Calculated properties

chalcostibite CuSbS$_2$
functional: rVV10
ΔE$_f$: -0.3 eV atom⁻¹
experimental value: formation enthalpy -126.9 kJ/mol (powder, 298 K, EMF with a Cu+ solid electrolyte)

Ag8SiS6 (Pna21)
functional: r2SCAN
remark: it relaxed far from the starting structure
ΔE$_f$: -0.3 eV atom⁻¹

HgBaSe$_2$ (Pmc2$_1$)
functional: r2SCAN+D4
a-axis lattice constant: 4.391 Å
b lattice parameter: 14.981 Å
c-axis length: 7.648 Å
experimental value: a = 4.358, b = 14.881, c = 7.59 Å (153 K, diffraction, on the paper's own axes)

BeAl2O4 (Pnma), on the r2SCAN structure
functional: HSE06 with spin-orbit coupling
computed band gap: 8.3 eV
experimental value: band gap 9.0 eV (approximate value)

AlZrNi$_2$ (Fm$\bar{3}$m)
functional: vdW-DF2
μ$_{spin}$(Ni): 0.00 μB

Rb$_2$In$_2$Te$_6$O$_{16}$ (P$\bar{1}$), geometry optimized with r2SCAN
functional: B3LYP
computed minimum vertical gap between the valence and conduction bands: 4.79 eV

NiO (Fm-3m)
functional: PBEsol+U, on the crystal relaxed again in that
highest phonon frequency as q → 0 including the nonanalytic term: 573 cm^-1
longitudinal-optical (LO) phonon frequency at the Brillouin zone center: 573 cm^-1
experimental value: zone-centre LO phonon 560 cm⁻¹ (NaCl-type, 298 K, black NiO, cation deficient, infrared)

inverse spinel Fe$_2$MgO$_4$ (Imma)
functional: HSE06+D3
remark: D3 may have made this false
magnetic moment per atom: 0.0 Bohr magnetons per atom
experimental value: Fe2MgO4 (alloy, Fd-3m): saturation moment per atom 0.1668 μB (10 K, magnetometry to 90 kOe)

In$_2$Ag$_2$GeSe$_6$ (Cc), r2SCAN+rVV10 optimized structure
functional: an optimally tuned hybrid with spin-orbit coupling
computed minimum vertical gap between the valence and conduction bands: 1.68 eV
experimental value: optical gap 1.59 eV (single crystal, 200 K)

Rb$_2$TeI$_6$ (Fm$\bar{3}$m)
functional: vdW-DF-cx
a-axis lattice constant: 11.552 Å

Tl (P6$_3$/mmc)
functional: r2SCAN+D3
C$_{33}$: 57.0 GPa
C$_{44}$: 8.3 GPa
C$_{66}$: 3.6 GPa
experimental value: C33 52.8 GPa (single crystal, 300 K), C44 7.3 GPa (hcp, 300 K), C66 2.7 GPa (hexagonal, single crystal, 298 K)

FeLiPO$_4$ (Pnma)
functional: HSEsol
ΔE$_f$: -2.3 eV atom⁻¹
experimental value: formation enthalpy -1616 kJ/mol (high-temperature drop calorimetry)